Compound	Space group	Case	Theory	Remark	Result	lab value
ErPtBi	F-43m	-	GGA-PBEsol	-	lattice parameter along the a axis 6.654 Å; calculated density 12.88 g cm⁻³; average nearest-neighbour interatomic distance 2.881 Å; shortest Er–neighbor distance in the first coordination shell 2.881 Å; maximum first-shell bond length around erbium 2.881 Å	-
F1 Rb3 Te1	No. 221	+1% biaxial strain in the (001) plane	GGA-PBEsol	-	V/N 33.2 Å3/atom	-
Cr3Si	Fm-3m	+0.8% uniaxial strain along [001]	GGA-PBEsol	-	near-Fermi-level density of states (DOS, window half-width ≈ 0.2 eV) 0.847 states/eV per atom; average electron speed at the Fermi level 2.936 10⁵ m/s; spin polarisation in the vicinity of the Fermi level -2.47 %; largest atomic spin magnetic moment 0.648 μ_B; strain energy 0.344 meV per atom; uniaxial stress (+ tensile, − compressive) 1.192 GPa	-
Ruddlesden-Popper barium orthostannate	No. 139	-	r2SCANh+SOC	-	calculated direct gap Eg,dir 4.589 eV	-
Al1 Y2 Zn1	No. 123	-	GGA-PBEsol	-	near-Fermi-level density of states (DOS, window half-width ≈ 0.2 eV) 0.597 states/eV per atom; average electron speed at the Fermi level 3.496 10⁵ m/s; polycrystalline shear modulus in the Voigt-Reuss-Hill approximation 41.20 GPa; Hill-averaged Young's modulus 102.8 GPa; ħω_p (directional average) 3.326 eV; in-plane Drude plasma frequency 3.417 eV	-
Ba2 Cd1 In2 Mg1 Pt4	No. 21	-	GGA-PBEsol	-	V/N 23.1 Å3/atom	-
Al1 Ga4 In2 P7	No. 44	-2% uniaxial strain along [100]	r²SCAN	-	static k value 11.5	-
yttrium niobate (YNbO₄)	No. 141	-	B1WC	-	calculated E_gap 5.54 eV	YNbO4 (C2/c): band gap 4.1 eV (powder, absorption edge and luminescence excitation)
Ba1 Ca3 Se4	No. 221	-	OFR2	-	V/N 28.2 Å3/atom	-
K2 La1 O4 Y1	No. 10	+2.25% shear strain between [010] and [001]	r2SCAN+D3(BJ)	-	calculated direct gap Eg,dir 4.028 eV	-
Ga1 Pd1 Ru1 Ti1	No. 119	on the lattice of ZrRuPdGa	DFT-LDA	-	near-Fermi-level density of states (DOS, window half-width ≈ 0.2 eV) 0.369 states/eV per atom; average electron speed at the Fermi level 5.057 10⁵ m/s	-
Ag1 F1 Ge1 Se1	No. 129	-	SevenNet-0 (machine-learned potential)	without LO-TO splitting	highest Γ-point phonon frequency 269 cm^-1	-